crystal, space group, case, experiment, theory, remark, result
Rb2LaLuTe4, P2/m, -, -, r2SCAN meta-GGA, -, heat of formation -1.66 eV per atom
Rh5Cu3, Cmmm, -, -, MACE-MPA-0 (machine-learned potential), -, min. optical phonon freq. at Γ (imag. as negative) 82.88 cm-1
SrAlGeH, P3m1, -, "highest zone-centre phonon = 1250 cm⁻¹ (powder, infrared and inelastic neutron scattering)", DFT-LDA, without LO-TO splitting, highest-frequency Γ mode without LO–TO splitting 1231 cm-1
V2MoO8, P1, ordered P1 structure, -, r2SCAN meta-GGA, doubtful: a label or description may not fit the structure that was computed, calculated bandgap energy 1.41 eV
MnNi2Al5, I4/mmm, -, -, DFT-LDA, -, D(E) averaged from about 0.2 eV below to about 0.2 eV above EF 0.352 states/eV per atom; spin polarisation near the Fermi level -8.95 %; maximum local spin moment 2.144 μB
BaCa3Au6Cu2, R3m, -, -, mBEEF, doubtful: it includes the strain energy of another functional's geometry, heat of formation -0.57 eV per atom
Ni2Se3, R-3, -, -, r2SCAN+rVV10, -, heat of formation -0.34 eV per atom
Y3Fe2Au, P4/mmm, -, -, PBEsol+DMFT, -, highest instantaneous on-site magnetic moment of the d electrons 2.189 μB
Nb5Mn, P4/mmm, -1% uniaxial strain parallel to [100], -, PET-OMat-S (machine-learned potential), -, cell volume per atom 17.0 Å³ per atom
HgN6, P21/c, -1.5% biaxial strain in the (100) plane, -, rev-vdW-DF2, -, first-shell N bond distance (max.) 1.230 angstrom; εzz (z normal to the (100) plane) 1.223 %
MoO3-II, P21/m, -, -, r2SCAN+rVV10, doubtful: two programs disagree under rev-vdW-DF2, electron effective mass 1.07 m₀
SrLa2PbO6, R-3, -, -, HSE06 hybrid DFT, -, crystal density 6.670 g/cm3; nearest-neighbor distance averaged over all atoms 2.245 angstrom; a 6.194 angstrom; c lattice constant 15.03 angstrom; ⟨d⟩ from the Pb site to its 6 NNs 2.179 angstrom